Simulation summary

When PbAcI (P-3m1) is calculated with r2SCAN+rVV10, the atomic volume is 41 Å³ per atom.
When ThCoSi (No. 129) is calculated with r2SCAN+rVV10, the atomic volume is 19 Å³ per atom.
We ran r2SCAN+rVV10 on KBICl3 (No. 4) and found that its atomic volume is 28 Å³ per atom.
We ran r²SCAN on Cu2SO4 (Fddd) and found that its atomic volume is 13 Å³ per atom.
We ran r²SCAN on Ta2Co (No. 140) and found that its atomic volume is 15 Å³ per atom. In the lab, it shows a volume of 15.49 Å³/atom (diffraction).
We ran r²SCAN on Li2BaCaH6 (R3) and found that its atomic volume is 11 Å³ per atom.
We ran r2SCAN+rVV10 on CaRuSiH (No. 129) and found that its atomic volume is 16 Å³ per atom.
When SrCaTi2O6 (No. 31) is calculated with r²SCAN, the atomic volume is 12 Å³ per atom.
When KYSiS4 (No. 4) is calculated with r²SCAN, the atomic volume is 25 Å³ per atom.
We ran GGA-PBEsol on Ba2CeO4 (Pbam) and found that its atomic volume is 18 Å³ per atom.
We ran r²SCAN on barium metaborate (No. 60) and found that its atomic volume is 14 Å³ per atom. When BaB2O4 (R3c) is measured, the volume is 13.73 Å³/atom (293 K, diffraction).
We ran r²SCAN on YRhGe (No. 62) and found that its atomic volume is 19 Å³ per atom.
We ran r²SCAN on cubic strontium titanium trioxide (No. 221) and found that its atomic volume is 12 Å³ per atom. When it is measured, the volume is 11.91 Å³/atom (diffraction).
When NiPtGe (No. 129) is calculated with r²SCAN, the atomic volume is 14 Å³ per atom.
We ran r2SCAN+D4 on germanium(II) sulfide (No. 29) and found that its atomic volume is 23 Å³ per atom. Measurements on GeS (Pnma) find a volume of 20.48 Å³/atom (diffraction).
We ran r²SCAN on Rh2VTe4 (No. 12) and found that its atomic volume is 23 Å³ per atom.